{"formula": "Co", "sg": "Fm3̄m, #225", "measured": "C12 = 160 GPa (298 K), C44 = 92 GPa (298 K), Poisson's ratio = 0.337 (β (fcc), 298 K); Co (P63/mmc): transverse speed of sound = 3000 m/s, or 3 km/s; Co (cubic close-packed (fcc), nanocrystalline, Fm-3m): ordered moment = 1.8 μB (film, 21.6 nm, for Co, 300 K, SQUID magnetometry); Co (hcp, P63/mmc): longitudinal speed of sound = 5798 m/s (polycrystal)", "xc": "DFT-PBEsol", "elastic constant C12 [GPa]": 199.2, "elastic constant C44 [GPa]": 165.5, "largest spin moment on one atom [μB]": 1.618, "Poisson's ratio (Hill average)": 0.296, "longitudinal speed of sound in a polycrystal [km/s]": 6.497, "transverse speed of sound in a polycrystal [km/s]": 3.498}